First-principles data

PET-OMAD-S (machine-learned potential) run on Hg₄Ag₃ intermetallic (space group I4/mmm, tetragonal) (remark: without LO-TO splitting) finished: top zone-centre optical mode = 131 cm^-1
SG4 run on Ba₆SnSiO₂ (space group P4/mmm, tetragonal) (remark: without LO-TO splitting) finished: top zone-centre optical mode = 297 cm^-1
PET-OMat-S (machine-learned potential) run on MoRu₅CoAl₅ intermetallic (space group I-4m2, tetragonal) (remark: without LO-TO splitting) finished: top zone-centre optical mode = 371 cm^-1
DFT (PBEsol) run on MgHg₅Se₂Te₄ (space group P3m1, trigonal) (remark: without LO-TO splitting) finished: top zone-centre optical mode = 260 cm^-1
r2SCAN+D3(BJ) run on C12H6Se6 (space group C2/c), at 4 GPa (remark: without LO-TO splitting) finished: top zone-centre optical mode = 3250 cm^-1
DFT (PBEsol) run on Ag₄Sn intermetallic (space group C2/m, monoclinic) (remark: without LO-TO splitting) finished: top zone-centre optical mode = 143 cm^-1
r2SCAN+D3(BJ) run on C₄H₆O₂S₂ (space group P-1, triclinic) (remark: without LO-TO splitting) finished: top zone-centre optical mode = 3153 cm^-1
PET-OMat-S (machine-learned potential) run on Nb₄Sn₃ intermetallic (space group I4/mmm, tetragonal) (remark: without LO-TO splitting) finished: top zone-centre optical mode = 211 cm^-1
PET-OMAD-S (machine-learned potential) run on BaPtSi3 (space group I4mm), -4.5% biaxial strain in the (001) plane, other dimensions held (remark: without LO-TO splitting) finished: top zone-centre optical mode = 386 cm^-1
DFT (r2SCAN) run on InAl₂Sb₃ (indium aluminum antimonide) (space group Imm2, orthorhombic), +0.75% shear strain between [010] and [100] (remark: without LO-TO splitting) finished: top zone-centre optical mode = 311 cm^-1
PET-OMAD-S (machine-learned potential) run on NbPt intermetallic (space group Pm-3m, cubic) (remark: without LO-TO splitting) finished: top zone-centre optical mode = 60 cm^-1
PET-MAD-S 1.6+D3(BJ) (machine-learned potential) run on BaYBS₄ (space group C2/m, monoclinic) (remark: without LO-TO splitting) finished: top zone-centre optical mode = 890 cm^-1
PET-OMat-S (machine-learned potential) run on KSc₂Br₆ (potassium scandium bromide) (space group P-31m, trigonal) (remark: without LO-TO splitting) finished: top zone-centre optical mode = 256 cm^-1
PET-MAD-S 1.6+D3(BJ) (machine-learned potential) run on Sb₂Ga₂SSe₅ (space group Cm, monoclinic) (remark: without LO-TO splitting) finished: top zone-centre optical mode = 240 cm^-1
DFT (PBEsol) run on ScSb₂O₄Cl (space group P4/mmm, tetragonal) (remark: without LO-TO splitting) finished: top zone-centre optical mode = 578 cm^-1
MACE-MPA-0 (machine-learned potential) run on Bi2Si2O7 (space group C2/m) (remark: without LO-TO splitting) finished: top zone-centre optical mode = 1017 cm^-1
DFT (PBEsol) run on IrPTe (space group Pmn21) (remark: without LO-TO splitting) finished: top zone-centre optical mode = 415 cm^-1
DFT (PBEsol) run on FePdNi (space group I4mm) (remark: without LO-TO splitting) finished: top zone-centre optical mode = 280 cm^-1
DFT (PBEsol) run on MgPbSSe (space group P-6m2, hexagonal), +0.8% biaxial strain in the (0001) plane (remark: without LO-TO splitting) finished: top zone-centre optical mode = 344 cm^-1
MACE-MPA-0 (machine-learned potential) run on CsPdBr3 (space group P63/mmc) (remark: without LO-TO splitting) finished: top zone-centre optical mode = 196 cm^-1
MACE-MPA-0 (machine-learned potential) run on Nb₂MoRu₄Ag intermetallic (space group P4/mmm, tetragonal) (remark: doubtful: it relaxed to a cell whose proportions differ from the given one's by over 8%; without LO-TO splitting) finished: top zone-centre optical mode = 202 cm^-1
DFT (PBEsol) run on VWFe₄ intermetallic (space group F-43m, cubic) (remark: without LO-TO splitting) finished: top zone-centre optical mode = 374 cm^-1
DFT (PBEsol) run on CaCo₂Pb₂ intermetallic (space group I4/mmm, tetragonal) (remark: without LO-TO splitting) finished: top zone-centre optical mode = 224 cm^-1
SevenNet-0+D3(BJ) (machine-learned potential) run on ScAl₆GaN₈ (scandium aluminum gallium nitride) (space group P3m1, trigonal) (remark: without LO-TO splitting) finished: top zone-centre optical mode = 816 cm^-1
Stillinger-Weber (force field) run on CdHg₂Zn₂S₅ (cadmium mercury zinc sulfide) (space group R3m, rhombohedral) (remark: without LO-TO splitting) finished: top zone-centre optical mode = 447 cm^-1
DFT (LDA) run on hexagonal La₂O₂S, +1.5% biaxial strain in the (0001) plane (remark: without LO-TO splitting) finished: top zone-centre optical mode = 422 cm^-1
DFT (r2SCAN) run on BaCd₂P₂ (barium cadmium phosphide) (space group P-3m1, trigonal), -3% biaxial strain in the (11-20) plane (remark: without LO-TO splitting) finished: top zone-centre optical mode = 277 cm^-1 [observed: unstrained BaCd2P2 (P-3m1): highest zone-centre phonon = 262 cm⁻¹ (powder, Raman)]
MACE-MPA-0 (machine-learned potential) run on W₇Ni intermetallic (space group I4/mmm, tetragonal) (remark: without LO-TO splitting) finished: top zone-centre optical mode = 174 cm^-1
SevenNet-l3i5 (machine-learned potential) run on GdPd₂In₃ intermetallic (space group P6/mmm, hexagonal) (remark: without LO-TO splitting) finished: top zone-centre optical mode = 228 cm^-1
MACE-MPA-0 (machine-learned potential) run on SbAl₄PAs₄ (space group R3m, rhombohedral) (remark: without LO-TO splitting) finished: top zone-centre optical mode = 386 cm^-1
DFT (PBEsol) run on La₂TaNbN₄O₂ (space group Pm, monoclinic) (remark: without LO-TO splitting) finished: top zone-centre optical mode = 891 cm^-1
HSE12 run on Ir₂Ga₂Sn intermetallic (space group P-3m1, trigonal) (remark: without LO-TO splitting) finished: top zone-centre optical mode = 232 cm^-1